Calculated properties

In the lab, SiO2 (P3221) shows a volume of 12.55 Å³/atom (diffraction). Within rigid-ion Morse (force field), SiO$_{2}$ (space group P6$_{3}$22, #182) (remark: doubtful) is found to have a V/N of 17.0 Å^3/atom.
Within PET-MAD-S 1.6 (machine-learned potential), HfWCSi (space group R3m, #160) (-1.6% (0001) biaxial strain) is found to have a V/N of 13.8 Å^3/atom.
Within GFN1-xTB (tight binding), Sn$_{3}$Ge$_{4}$Si$_{5}$ (space group P3m1, #156) is found to have a V/N of 25.3 Å^3/atom.
Within PBE+D4, Cu$_{2}$SbBr (space group P3m1, #156) is found to have a V/N of 23.4 Å^3/atom.
As measured, ZrB2 (P6/mmm) has a volume of 10.18 Å³/atom (diffraction). AlB2-type ZrB2 (space group P6/mmm) was studied in DFT (r2SCAN), where its V/N equals 10.3 Å^3/atom.
Within PET-OMat-S (machine-learned potential), ThCu2Sn2 (space group P4/nmm) (+2% biaxial strain in the (001) plane) is found to have a V/N of 21.3 Å^3/atom.
Within DFT (PBEsol), MgZnSn2O6 (space group R3) is found to have a V/N of 11.4 Å^3/atom.
Within DFT (PBEsol), RhAl5 (space group Amm2) (-1.5% uniaxial strain along [010]) is found to have a V/N of 15.0 Å^3/atom.